Simulation summary

Formula & System & lab value & Functional & Ionisation energy [eV] \\
\hline
rhombohedral Sb$_2$Se$_3$ & 2D slab, 3 layers & Sb2Se3 (orthorhombic, Pbnm setting, Pnma): ionisation energy 5.13 eV ((100) face, XPS valence band edge and secondary electron cut-off) & LDA & 5.14 \\